{"compound": "VTa2NbC4", "space_group": "Cmmm, no. 65", "method": "r2SCAN+SOC", "density of electronic states g(E) within roughly 0.2 eV on either side of the Fermi level [states/eV per atom]": 0.381}
{"compound": "ScBi2S4Br", "space_group": "C2/m", "method": "BEEF-vdW", "S-wave velocity of the polycrystalline material [km s⁻¹]": 1.869, "Debye temperature derived from elastic moduli [K]": 206.5}
{"compound": "Ba2V3O9", "space_group": "P21, no. 4", "system": "uniaxially strained by +2.25% along [001], zero transverse strain", "method": "PBEsol", "magnetization M [μB/atom]": 0.07}
{"compound": "wurtzite gallium nitride", "system": "(11-20) plane strained biaxially by +1%", "method": "Tersoff (force field)", "volume [Å³/atom]": 11.5, "expt.": "unstrained GaN (P63mc): volume = 11.52 Å³/atom (diffraction)"}
{"compound": "AsTe2", "space_group": "P-3m1, no. 164", "method": "HSEsol+SOC", "volume [Å³/atom]": 26.7}
{"compound": "half-Heusler MgPtSn", "method": "r2SCAN+SOC", "volume [Å³/atom]": 20.7}
{"compound": "Fr2CuAgO4", "space_group": "Amm2", "system": "+1% uniaxial strain along [100]", "method": "PBEsol", "energy relative to the unstrained structure [meV/atom]": 0.889, "longitudinal stress in uniaxial tension (+) or compression (−) [GPa]": 1.216}
{"compound": "CaSr2Sb2", "space_group": "P-3m1, no. 164", "method": "PET-OMAD-S (machine-learned potential)", "formation energy per atom [eV/atom]": -1.00}